DFT results

PBE run on CoIr₂RuSi₈ in P2/m, monoclinic, under an applied pressure of 2.5 GPa finished: volume = 14.6 Å3/atom
rigid-ion Morse (force field) run on rutile O₂Sn in P4₂/mnm, tetragonal, uniaxial [001] strain of -2% finished: volume = 11.9 Å3/atom; vs experiment: unstrained O2Sn (P42/mnm): volume = 11.91 Å³/atom (diffraction)
r²SCAN+rVV10 run on MoNbTi2O8 in C2/m (remark: doubtful) finished: volume = 11.1 Å3/atom
PBE run on CdMnO₂ in R3̄m, rhombohedral, biaxial ε∥ = +0.75%, (0001) plane (remark: not the ground state) finished: volume = 12.5 Å3/atom
LAK run on HfN₆Ti₅ in C2/m, monoclinic, biaxial ε∥ = +1.6%, (010) plane finished: volume = 10.4 Å3/atom
PBEsol run on O₅RuW in I4mm, tetragonal, under an applied pressure of 3 GPa finished: volume = 16.3 Å3/atom
MACE-MPA-0 (machine-learned potential) run on MoO₅Zr in Pm, monoclinic, biaxial ε∥ = +2%, (010) plane finished: volume = 15.1 Å3/atom
PET-OMat-S (machine-learned potential) run on Ge₃SiSn₄ in Pm, monoclinic finished: volume = 29.5 Å3/atom
r2SCAN run on MoN₄Nb₂Zr in Cm, monoclinic finished: volume = 11.0 Å3/atom
PBEsol+D3(BJ) run on BaI2 in P-3m1 finished: volume = 46.8 Å3/atom; vs experiment: BaI2 (Pnma): volume = 42.18 Å³/atom (diffraction)
MACE-MPA-0 (machine-learned potential) run on NaLaZr2O6 in P4/mmm, at 8 GPa finished: volume = 13.7 Å3/atom
MEAM (force field) run on SiC4 in R3m, +1% biaxial strain in the (0001) plane finished: volume = 7.3 Å3/atom
SevenNet-l3i5 (machine-learned potential) run on Al₆Ni₅Pd in C2/m, monoclinic, biaxial ε∥ = -1.5%, (010) plane finished: volume = 12.5 Å3/atom
PBE run on CdSeSnTe in R3m, rhombohedral finished: volume = 28.2 Å3/atom
PBEsol run on Cu₄RbTe₃ in P4/mmm, tetragonal, biaxial ε∥ = +3%, (001) plane finished: volume = 23.3 Å3/atom
PET-OMat-S (machine-learned potential) run on tetragonal O₃RuSr in I4/mcm, tetragonal finished: volume = 12.4 Å3/atom; vs experiment: O3RuSr (Pnma): volume = 12.08 Å³/atom (diffraction)